Calculated properties

When CaMgGe [P-62m, hexagonal] (+0.8% [0001] uniaxial strain) is calculated with HSE06, the calculated smallest direct gap is 0.296 eV and the median energy of the optical transitions is 2.600 eV.
We ran DD-RSH-CAM on zirconium(IV) molybdate (ZrMo2O8) [P-3m1, trigonal] (+2% strain along [1-100], no Poisson relaxation) and found that its calculated smallest direct gap is 6.263 eV.
When CH4N2Se [Pmc2_1, orthorhombic] (fixed CH4N2S cell) is calculated with GW (G0W0@HSE06) (remark: doubtful: a control may not isolate what it is meant to, or may not be quite as described), the calculated smallest direct gap is 5.551 eV.
When C14H18Br2At2N2 [P-1, triclinic] (+0.75% [100] uniaxial strain) is calculated with PBEsol (remark: doubtful: the cell isn't fully relaxed), the calculated smallest direct gap is 2.434 eV.
When Pb2ScBiO6 [R-3] is calculated with HSE06, the calculated smallest direct gap is 2.830 eV and the hole mass (harmonic mean over directions) is 1.160 m_e.
When PbGe3Te4 [Pm, monoclinic] is calculated with revTPSS (remark: doubtful: the cells may differ in a second way, such as a distortion that only some of them made, so their differences needn't come from the stated change), the calculated smallest direct gap is 0.835 eV.
When IrN2 [P21/c] (+0.5% uniaxial strain along [010]) is calculated with HSE12s, the calculated smallest direct gap is 1.763 eV.
When BaCaPb [Pnma, orthorhombic] (under biaxial strain of -1% in the (100) plane) is calculated with r²SCAN, the calculated smallest direct gap is 0.518 eV.
We ran r²SCANh+SOC on Pb4Sn2S3Se3 [Cm, monoclinic] (under biaxial strain of -0.5% in the (100) plane) and found that its calculated smallest direct gap is 0.490 eV.
We ran HSE06 on CaTeO3 [P21/c] and found that its calculated smallest direct gap is 4.799 eV.
When copper aluminum telluride (CuAlTe2) [I-42d, tetragonal] (+1.6% [100] uniaxial strain) is calculated with HSE12s, the calculated smallest direct gap is 2.307 eV. Measurements on unstrained CuAlTe2 (I-42d) find a band gap of 2.06 eV (approximate).
We ran BEEF-vdW on double perovskite LiBa2O6I and found that its calculated smallest direct gap is 2.118 eV.
We ran TASK on silver aluminum disulfide (AgAlS2) [P3m1, trigonal] ([1-100], [0001] shear strain component = +4.5%) and found that its calculated smallest direct gap is 3.153 eV. Measurements on AgAlS2 (I-42d) find a band gap of 3.19 eV (the energy of the direct band-edge exciton, at 300 K, by thermoreflectance spectroscopy, on a single crystal).
We ran HSE06+D3 on CCl3F3Si [C2/m, monoclinic] and found that its calculated smallest direct gap is 7.924 eV and its hole mass (harmonic mean over directions) is 2.919 m_e.
When BaKBiTe3 [P2_1/m, monoclinic] is calculated with HSE06, the calculated smallest direct gap is 1.992 eV.
When Rb2MgIBr3 [Immm, orthorhombic] (at a pressure of 3 GPa) is calculated with M05-2X, the calculated smallest direct gap is 7.723 eV.
When MgIn2SiN4 [I-42m, tetragonal] (under biaxial strain of +2.4% in the (001) plane) is calculated with HSE12, the calculated smallest direct gap is 3.020 eV.
We ran evGW0@r²SCAN on cubic perovskite CsCdF3 [Pm-3m] and found that its calculated smallest direct gap is 8.098 eV and its median energy of the optical transitions is 16.81 eV.
We ran WC on SnTe [Pnma] and found that its calculated smallest direct gap is 0.540 eV. Experimentally, SnTe (NaCl type, Fm-3m) has a band gap of 0.18 eV (300 K).
When La3TaS7 [Cmcm, orthorhombic] is calculated with HSE06, the calculated smallest direct gap is 1.995 eV.
We ran HSE06+D3 on germanium(IV) sulfide (GeS2) [P4_2/nmc, tetragonal] (at a pressure of 3 GPa) and found that its calculated smallest direct gap is 2.625 eV and its hole mass (harmonic mean over directions) is 1.103 m_e.
When Ge6SnSi3C6 [Pm, monoclinic] ((001) biaxial strain, ε∥ = +2%, ε⊥ = 0) is calculated with HSE06, the calculated smallest direct gap is 0.819 eV and the mean in-plane stress, positive in tension is 7.248 GPa.
When Sc2BiSbTe6 [Cm, monoclinic] is calculated with DD-RSH-CAM, the calculated smallest direct gap is 1.020 eV.
When Tl3SeO3F3 [R3, rhombohedral] (fixed Tl3TeO3F3 cell) is calculated with HSE06, the calculated smallest direct gap is 3.744 eV and the median energy of the optical transitions is 8.176 eV.